Computed values

PET-OMat-S (machine-learned potential) predicts that Ni2AgCu5 (C2/m) has a volume of 12.3 Å³ per atom.
HISS+SOC gives La2Ni2SnSiAs2 (P4mm) (+1% biaxial strain in the (001) plane) a theoretical band gap of 0.00 eV.
PET-OMAD-S (machine-learned potential) gives Pd₃In₂Sn₃ (R3̄m) (pressure: 20 GPa) a volume of 17.1 Å³ per atom.
HSE06 gives TiMnPtAl (F-43m) a theoretical smallest direct gap of 1.732 eV.
r2SCAN predicts that La₄FeCuCo₂Ge₈ (Cm) (pressure: 7.5 GPa) has a volume of 18.2 Å³ per atom.
PBEsol predicts that BaTa2As2O11 (R-3m) has an elastic constant C33 of 100.3 GPa, an elastic constant C44 of 40.05 GPa, a Poisson's ratio (Hill average) of 0.267, a longitudinal speed of sound in a polycrystal of 5.077 km/s, a transverse speed of sound in a polycrystal of 2.861 km/s and an elastic Debye temperature of 379.8 K.
HSE06 gives BaLa2CdS5 (I4/mcm) (on the lattice of BaLa2ZnS5) a theoretical smallest direct gap of 1.994 eV.
r2SCAN+D4 predicts that C₂₀H₁₆Br₂ (P1̄) (pressure: 1.5 GPa) has a volume of 9.4 Å³ per atom. When C20H16Br2 (P-1) at ambient pressure is measured, the volume is 10.60 Å³/atom (133 K, diffraction).
r2SCAN gives Be3ZnS3Te (Pm) a mean distance from the Be site to its first shell of neighbours of 2.201 Å.
HSE06 predicts that K₂CaCl₄ (I4/mmm) (in the K₂CaBr₄ lattice) has a mean distance to the nearest neighbour of 2.912 Å and a mean distance from the Cl site to its 2 nearest neighbours of 2.912 Å.
rev-vdW-DF2 predicts that TaW2SnS8 (P3m1) (+3% uniaxial strain along [11-20]) has a density of states within about 0.4 eV of the Fermi level of 0.229 states/eV per atom, an energy relative to the unstrained cell of 8.671 meV/atom and a uniaxial stress, positive in tension of 4.808 GPa.
AFQMC predicts that Ca₂Se₃ (P1̄) has a cohesive energy of 3.964 eV/atom.
optB88-vdW gives Tl₄MnSnF₁₂ (R3̄m) (+1% (0001) biaxial strain) a magnetic moment of 0.17 μB per atom.
PBEsol gives Zr₅Se₄ (I4/m) an elastic constant C33 of 153.4 GPa, an elastic constant C44 of 55.63 GPa, a Poisson's ratio (Hill average) of 0.296, a longitudinal speed of sound in a polycrystal of 4.537 km/s, a transverse speed of sound in a polycrystal of 2.444 km/s and an elastic Debye temperature of 292.4 K.
HSE06 predicts that Pb₄Cd₂TeSSe₄ (C2) (-1.6% (100) biaxial strain) has a theoretical smallest direct gap of 0.974 eV.
r2SCAN predicts that C8H32B6CrO2 (P21/c) (at 1.5 GPa) (remark: not the ground state; doubtful: the cells may be in different spin or electronic states, so their differences needn't come from the stated change) has a theoretical band gap of 0.93 eV.
r2SCAN gives ZrRuCoGe (P4̄3m) a density of 9.203 g/cm³, a mean distance to the nearest neighbour of 2.639 Å and a lattice constant a of 6.160 Å.
PET-MAD-S 1.6+D3(BJ) (machine-learned potential) predicts that C₆H₉FO₄ (P2₁2₁2₁) (pressure: 4 GPa) has a volume of 7.3 Å³ per atom. Experimentally, C6H9FO4 (P212121) at ambient pressure has a volume of 8.98 Å³/atom (150 K, diffraction).
r2SCAN gives rock-salt CaO (Fm3̄m) (-2.4% (110) biaxial strain) a hole mass (harmonic mean over directions) of 0.884 m_e, an energy relative to the unstrained cell of 13.05 meV/atom and a mean in-plane stress, positive in tension of -6.526 GPa.
PET-OMat-S (machine-learned potential) predicts that CoNiAl₅ (R3m) has a formation energy of -0.23 eV per atom.
rVV10 predicts that CH₃F (P2₁/c) (pressure: 4 GPa) (remark: doubtful: the cells may differ in a second way, such as a distortion that only some of them made, so their differences needn't come from the stated change) has a hole mass (harmonic mean over directions) of 2.186 m_e.
WC gives CaGe4O9 (C2) (+1% biaxial strain in the (010) plane) (remark: doubtful) a hole mass (harmonic mean over directions) of 6.055 m_e.
r2SCAN predicts that BaS (P6₃/mmc) (strained +6.75% in shear between [0001] and [112̄0]) has an energy relative to the unstrained cell of 11.24 meV/atom and a shear stress of 1.620 GPa.
r2SCAN+D3(BJ) gives LaF₂I (R3̄m) (+3% (0001) biaxial strain) a lattice constant a of 4.334 Å, a lattice constant c of 34.02 Å, a density of 5.470 g/cm³, a mean distance to the nearest neighbour of 2.644 Å, a shortest distance from La to its first shell of neighbours of 2.368 Å and a longest distance from La to its first shell of neighbours of 2.731 Å.